Calculated properties

LDA run on B2 nickel monoaluminide finished: atomic volume = 11.4 Å³ per atom [measured: volume = 11.96 Å³/atom (diffraction)]
r2SCAN run on RuNiSi2 in No. 4, +2% uniaxial strain along [010], other dimensions held finished: average distance from each atom to its closest neighbor = 2.368 Å, shortest bond length from Ni to its first coordination sphere = 2.347 Å, distance from Ni to its farthest first-shell neighbor = 2.895 Å
r2SCAN run on Pb3SSe2 in C2/m, +1.2% biaxial strain in the (001) plane finished: lattice constant b = 13.12 Å, unit cell dimension c = 4.299 Å, theoretical density = 7.789 g/cm³, average distance from each atom to its closest neighbor = 3.039 Å, shortest bond length from Se to its first coordination sphere = 3.071 Å, distance from Se to its farthest first-shell neighbor = 3.109 Å
TPSS run on B2 TiRu in Pm-3m finished: D(E) averaged from about 0.2 eV below to about 0.2 eV above E_F = 0.254 states/eV per atom, avg. Fermi velocity v_F = 7.258 10⁵ m/s